Calculated properties

| crystal | symmetry | system | method | volume [Å³/atom] | observed |
|---|---|---|---|---|---|
| V$_{4}$AuAlSi$_{2}$ | P$\bar{6}$m2 | - | OFR2 | 15.2 | - |
| Al$_{2}$TaNbO$_{8}$ | P2 | - | r2SCAN | 10.0 | - |
| ZrCoSi | Pnma | - | r²SCAN+rVV10 | 14.5 | - |
| TaPt$_{6}$Pb | Amm2 | (100)-plane biaxial strain: +0.5% | PBEsol | 16.3 | - |
| Al$_{4}$NP$_{2}$As | P3m1 | pressure: 7.5 GPa | GFN1-xTB (tight binding) | 17.8 | - |
| L12 Ni$_{3}$Si | - | (110)-plane biaxial strain: -2% | MS-PBEl | 10.1 | - |
| In$_{3}$Al$_{2}$GaN$_{5}$As | Cm | - | r2SCAN | 14.7 | - |
| YCd$_{2}$ | Cmcm | - | PBEsol | 23.0 | YCd2 (P-3m1): volume 24.09 Å³/atom (diffraction) |